Simulation summary

Calculations on Zn$_3$H$_2$O$_2$ [P$\bar{4}$m2] with r2SCAN yield a magnetic moment per atom of 0.00 μ_B/atom.
Calculations on LuPaO4 [Pmmn] with r2SCAN yield a magnetic moment per atom of 0.00 μ_B/atom.
With an estimate of Ce³⁺'s light (PBEsol ΔSCF and a learned potential's force constants, scaled to measurement), we obtain for BaSr(CN2)2 [P4/nbm] an est. Ce(III) 5d-to-4f transition energy in emission of 2.13 eV.
With r2SCAN, we obtain for CaB6 [Pm-3m] a bulk elastic modulus of 155 GPa. When it is measured, the bulk modulus is 170 GPa (powder, synchrotron XRD in a diamond anvil cell at room temperature).